DFT results

defect chalcopyrite ZnAl$_2$Se$_4$, uniaxial strain ε = -2% along [001] by PET-OMat-S (machine-learned potential) (remark: without LO-TO splitting) -> highest zone-center phonon 360 cm⁻¹
beta′-NbRu, uniaxial strain ε = +0.5% along [110] by SevenNet-0 (machine-learned potential) (remark: without LO-TO splitting) -> highest zone-center phonon 51 cm⁻¹
ordered Ti$_{0.25}$Hf$_{0.75}$O$_2$ in C2/m by PBE (remark: without LO-TO splitting) -> highest zone-center phonon 779 cm⁻¹
In4PAs2Sb in P3m1 by LDA (remark: without LO-TO splitting) -> highest zone-center phonon 308 cm⁻¹
alpha-SnO, biaxially strained by +2% in the (001) plane, cell otherwise fixed by LDA (remark: without LO-TO splitting) -> highest zone-center phonon 436 cm⁻¹
W2IrAg in Pmm2 by PET-OMat-S (machine-learned potential) (remark: without LO-TO splitting) -> highest zone-center phonon 217 cm⁻¹
K4RuIrO6 in C2 by SevenNet-l3i5 (machine-learned potential) (remark: without LO-TO splitting) -> highest zone-center phonon 517 cm⁻¹
LaScO$_3$ in P6$_3$/mmc, +3% strain along [0001], no Poisson relaxation by PBEsol (remark: without LO-TO splitting) -> highest zone-center phonon 641 cm⁻¹
ordered Hf$_{0.5}$Ti$_{0.5}$O$_2$ in I-4m2, +2% strain along [001], no Poisson relaxation by PET-OMAD-S (machine-learned potential) (remark: without LO-TO splitting) -> highest zone-center phonon 661 cm⁻¹
SiGe in P63mc, -4.5% biaxial strain in the (11-20) plane, other dimensions held by PBEsol (remark: without LO-TO splitting) -> highest zone-center phonon 528 cm⁻¹; vs experiment: Si0.5Ge0.5 (diamond-type random alloy, Fd-3m): highest zone-centre phonon = 490 cm⁻¹ (film, 300 K, Raman scattering)
BaSnTi$_2$O$_6$ in Pmm2 by PBEsol (remark: without LO-TO splitting) -> highest zone-center phonon 698 cm⁻¹
ZrTiN$_2$O in Cm by MACE-MPA-0 (machine-learned potential) (remark: without LO-TO splitting) -> highest zone-center phonon 702 cm⁻¹